Simulation summary

rocksalt HfN (Fm-3m, #225) by AM05 → density of states within about 0.2 eV of the Fermi energy 0.302 states/eV per atom, Fermi-surface average of vF 10.95 10⁵ m/s
Hf3Zr2C5 (R-3m) by GGA-PBE → density of states within about 0.2 eV of the Fermi energy 0.146 states/eV per atom
Cs2PbBrI5 (I4mm, #107) by MS2 → density of states within about 0.2 eV of the Fermi energy 0.207 states/eV per atom
VSSe, 2D slab, under an in-plane biaxial strain of +0.5% by LDA → density of states within about 0.2 eV of the Fermi energy 0.769 states/eV per atom, highest spin moment of any atom 0.000 μB
fcc Co by GGA-PBE → density of states within about 0.2 eV of the Fermi energy 1.145 states/eV per atom, Fermi-surface average of vF 3.829 10⁵ m/s, DOS spin polarization near EF -73.81 %, G_Hill 100.7 GPa, modulus of elasticity (Hill average) 262.8 GPa, C11 302.4 GPa; vs lab value: Young's modulus 199.7 GPa (β (fcc), 298 K), C11 225 GPa (298 K); Co (hcp, P63/mmc): shear modulus 76.4 GPa
CrZrCN (P4/mmm, #123), at the lattice parameters of VZrCN by WC → density of states within about 0.2 eV of the Fermi energy 0.543 states/eV per atom, Fermi-surface average of vF 3.367 10⁵ m/s, DOS spin polarization near EF 55.44 %, highest spin moment of any atom 2.281 μB
mitrofanovite Pt3Te4 (R-3m), +1% biaxial strain in the (0001) plane by PBE+D3(BJ) → density of states within about 0.2 eV of the Fermi energy 0.330 states/eV per atom, strain energy 2.428 meV per atom, average in-plane stress (σxx + σyy)/2 (tensile > 0) 1.697 GPa
TiW3C2N2 (P3m1, #156), [1-100] axis strained uniaxially by +0.8% by GGA-PBEsol → density of states within about 0.2 eV of the Fermi energy 0.364 states/eV per atom, strain energy 0.945 meV per atom, longitudinal stress in uniaxial tension (+) or compression (−) 4.309 GPa
MnOsCoNi5 (Pmm2, #25) by GGA-PBEsol → density of states within about 0.2 eV of the Fermi energy 1.181 states/eV per atom, DOS spin polarization near EF -0.74 %, highest spin moment of any atom 3.313 μB
TaTiRe2 (P2/m, #10), (001) in-plane biaxial strain of -1.5% by r²SCAN → density of states within about 0.2 eV of the Fermi energy 0.454 states/eV per atom
MnZn3 (Pm-3m, #221) by GGA-PBE (remark: not the ground state) → density of states within about 0.2 eV of the Fermi energy 0.580 states/eV per atom, Fermi-surface average of vF 5.075 10⁵ m/s, DOS spin polarization near EF -32.18 %, highest spin moment of any atom 2.919 μB; vs lab value: MnZn3 (α): ordered moment 2.5 μB (for Mn, neutron diffraction)
HfTe2 (P-3m1, #164) by PBE+D3(BJ) → density of states within about 0.2 eV of the Fermi energy 0.294 states/eV per atom, Fermi-surface average of vF 5.091 10⁵ m/s